{"compound": "antiperovskite Ti3InN", "system": "+2.25% uniaxial strain along [110]", "method": "vdW-DF-cx", "volume [A^3/atom]": 14.6}
{"compound": "TiSi", "space_group": "Cmmm", "system": "-1% biaxial strain in the (010) plane", "method": "GGA-PBE", "remark": "without LO-TO splitting", "highest Γ-point phonon frequency [cm-1]": 363}
{"compound": "AlB2N3", "space_group": "Cmc2_1", "system": "+0.8% biaxial strain in the (010) plane", "method": "r²SCAN", "unit cell dimension a [Å]": 2.745, "unit-cell edge length b [Å]": 14.55, "cell parameter along the c axis [Å]": 4.397, "ρ [g cm⁻³]": 3.426, "mean nearest-neighbour distance [Å]": 1.609, "shortest B nearest-neighbour distance [Å]": 1.557}
{"compound": "Sr2SnTiO6", "space_group": "P4/mmm", "method": "revTPSS", "calculated band-gap energy [eV]": 1.99}
{"compound": "ordered Mg0.5Zn0.5S0.5Se0.25Te0.25", "space_group": "P1", "system": "-1% biaxial strain in the (001) plane", "method": "GGA-PBE", "mh* (harmonic average over directions) [m₀]": 0.449, "strain energy Es [meV atom⁻¹]": 1.332, "avg. in-plane stress (+ = tension) [GPa]": -0.804}
{"compound": "CoPt", "space_group": "Pm-3m", "method": "revTPSS", "total magnetic moment per atom [μ_B/atom]": 1.18, "experiment": "CoPt (CuAu type, P4/mmm): saturation moment per atom 1 μB (0 K, ordered state)"}
{"compound": "MnPtSb", "space_group": "F-43m", "method": "r²SCAN", "remark": "without LO-TO splitting", "highest Γ-point phonon frequency [cm-1]": 183}
{"compound": "Ni2GeSi", "space_group": "Cm", "method": "PET-OMat-S (machine-learned potential)", "E_form [eV atom⁻¹]": -0.37}
{"compound": "Y3Ni13B2", "space_group": "P6/mmm", "system": "at 4.5 GPa", "method": "GGA-PBE", "N(E) within ~0.4 eV of EF [states/eV per atom]": 0.758, "highest spin moment of any atom [μB]": 0.003}
{"compound": "CaCdCl4", "system": "free-standing 2D crystal, -3% uniaxial strain in its plane, at right angles to a shortest lattice vector", "method": "GGA-PBE", "lowest zone-center optical phonon frequency (negative if imaginary) [cm-1]": 52.71}
{"compound": "HfTe2", "space_group": "P-3m1", "method": "PBE+D3(BJ)", "ρ [g cm⁻³]": 8.404, "mean nearest-neighbour distance [Å]": 2.870, "unit cell dimension a [Å]": 3.884, "cell parameter along the c axis [Å]": 6.560, "average distance from the Te site to its 3 nearest neighbors [Å]": 2.870, "experiment": "a = 3.95, c = 6.66 Å (hexagonal)"}
{"compound": "Fe9Co7", "space_group": "Pm-3m", "system": "-2.4% uniaxial strain along [110], other dimensions held", "method": "GGA-PBE", "N(E) within ~0.4 eV of EF [states/eV per atom]": 0.644, "spin polarization near the Fermi level [%]": -44.32, "highest spin moment of any atom [μB]": 2.739, "uniaxial stress (+ tensile, − compressive) [GPa]": -8.986}
{"compound": "CdSnP2", "space_group": "R3m", "system": "-2.4% uniaxial strain along [1-100], other dimensions held", "method": "PET-MAD-S 1.6 (machine-learned potential)", "strain energy Es [meV atom⁻¹]": 4.585, "uniaxial stress (+ tensile, − compressive) [GPa]": -2.362}
{"compound": "delta′-NbN", "space_group": "P63/mmc", "system": "+1% uniaxial strain along [0001]", "method": "MACE-MPA-0 (machine-learned potential)", "volume [A^3/atom]": 10.9, "experiment": "unstrained NbN (P63/mmc): volume 10.55 Å³/atom (diffraction)"}
{"compound": "Mg2TiSiO6", "space_group": "R3", "method": "PBEsol+U", "remark": "doubtful", "mh* (harmonic average over directions) [m₀]": 1.671}
{"compound": "CuCoPtNi", "space_group": "Pmmm", "method": "SevenNet-l3i5 (machine-learned potential)", "E_form [eV atom⁻¹]": -0.07}